Benchmark for C3H2Cl3N3 (P21/c)

Volume
- calculated, r²SCAN+rVV10: 14.56 Å³/atom
- lab: 15.32 Å³/atom (173 K, diffraction)